DFT results

* NiPt (#166): PBEsol average DOS within approximately ±0.2 eV of the Fermi level 1.496 states/eV per atom, average vF 3.290 10⁵ m/s, spin polarization ratio near the Fermi energy -62.64 %, largest on-site spin moment 0.755 Bohr magnetons; vs lab value: Ni0.5Pt0.5 (alloy, Fm-3m): ordered moment 0.28 μB (for Ni, magnetic diffuse neutron scattering)
* Pd2GeSi (Pmn21): PBE cell volume per atom 16 Å^3/atom